Computed values

## ZrSSe, nanosheet
DFT (LDA) results
computed smallest direct gap: 1.139 eV

## Tl8C4Te2SeS in R3m, rhombohedral, -1% isotropic strain within the (11-20) plane
hybrid DFT (HSE06) results
computed smallest direct gap: 0.254 eV

## HfNiSi in F-43m, cubic
hybrid DFT (HSE06) results
computed smallest direct gap: 1.610 eV

## GaTe, nanosheet
DFT (r2SCAN) results
computed smallest direct gap: 2.286 eV

## Al2Ga2P2AsSb in Cm, monoclinic
GW (G0W0@PBE) results
computed smallest direct gap: 1.341 eV

## GaInPSb in R3m, rhombohedral, -0.8% uniaxial deformation along [0001]
LAK results
computed smallest direct gap: 0.460 eV

## Ga2AlN3 in P63mc, hexagonal
DFT (LDA) results
computed smallest direct gap: 2.720 eV
experiment: Ga2AlN3 (alloy, P63mc): band gap 4.09 eV (film, photoluminescence peak)

## GeSi2O6 in C222, orthorhombic
HSE06@PBE results
computed smallest direct gap: 6.623 eV

## Janus SnSSe
DFT (LDA) results
computed smallest direct gap: 0.740 eV

## Si2CO6 in C222, at 7.5 GPa
HSE06@PBE results
computed smallest direct gap: 8.123 eV

## BAl3Sb4 in P-4m2, tetragonal
DFT (LDA) results
computed smallest direct gap: 0.175 eV

## Al2PBr in R3m, rhombohedral, in the Ga2PBr lattice
HSE06@PBE results
computed smallest direct gap: 1.415 eV